compound, space group, method, calculated band-gap energy [eV], expt.
orthorhombic BiLi2Cs, Pmmn, r²SCAN+rVV10, 0.8, -
Ge3B2O9, C2, DFT-PBE, 4.0, -
NaOH, P213, DFT (r2SCAN), 4.4, -
monoclinic ordered Sr0.5Ca0.5Br2, P2/m, hybrid DFT (HSE06), 5.5, -
rhombohedral TCP, R-3m, an optimally tuned hybrid, 9.1, -
hexagonal KRbGeF6, P6_3mc, HSEsol, 8.8, -
tetragonal Be2CrTi, P4/mmm, DFT (r2SCAN), 0.0, -
KAsSe2, Cc, DFT-PBE, 1.6, -
orthorhombic rubidium lead trichloride, Pnma, hybrid DFT (HSE06), 5.0, -
rhombohedral magnesium hexafluorozirconate, R-3, r²SCAN+rVV10, 7.8, -
tetragonal potassium tetrabromopalladate, P4/mmm, DFT-PBE, 1.2, "optical gap = 1.82 eV (single crystal, 8 K, optical absorption)"
NaBeAs, P4/nmm, hybrid DFT (HSE06), 2.0, -
monoclinic sodium yttrium oxide, C2/c, hybrid DFT (HSE06), 5.9, -
monoclinic ordered Cs0.5Li0.5F, C2/c, hybrid DFT (HSE06), 8.5, -
Cs2AgNbS4, Fddd, DD-r²SCANH with spin-orbit coupling, 3.6, -
tetragonal CuTlS, P4/nmm, hybrid DFT (HSE06), 0.8, -